Computed values

r2SCAN+rVV10 run on FeB-type LaCu finished: formation energy = -0.15 eV per atom
r2SCAN+rVV10 run on Er2MgSe4 spinel finished: formation energy = -1.98 eV per atom
r²SCAN run on tetragonal GdCo4B4 [P42/nmc] finished: formation energy = -0.40 eV per atom
r²SCAN run on monoclinic ZrNbO4F [Cc] finished: formation energy = -3.29 eV per atom
r²SCAN run on ZrCoZn [Cmcm] finished: formation energy = -0.30 eV per atom
r²SCAN run on orthorhombic Ti3Sn2O10 [Cmm2] finished: formation energy = -2.72 eV per atom
vdW-DF3-opt2 run on monoclinic TaTeS [P2/m] finished: formation energy = -0.71 eV per atom
HSE06 run on brunogeierite (Fe2GeO4) finished: formation energy = -1.68 eV per atom
HSE06 run on defect chalcopyrite ZnAl2Te4 finished: formation energy = -0.61 eV per atom
r²SCAN run on B32 LiCd finished: formation energy = -0.26 eV per atom
r²SCAN run on face-centered cubic Os finished: formation energy = 0.16 eV per atom
r²SCAN run on tetragonal Hf3B2 [P4/mbm] finished: formation energy = -0.48 eV per atom
r²SCAN run on orthorhombic Cs12CrIr3F28 [Immm] finished: formation energy = -2.64 eV per atom
r2SCAN+rVV10 run on OsSb2 [Pnnm] finished: formation energy = -0.06 eV per atom [measured: formation enthalpy = -22.2 kJ/mol (powder, high-temperature direct synthesis calorimetry)]
r²SCAN run on monoclinic HfNb2C3 [C2/m] finished: formation energy = -0.80 eV per atom
r2SCAN+rVV10 run on orthorhombic LiAc2Ge3 [Fmmm] finished: formation energy = -0.79 eV per atom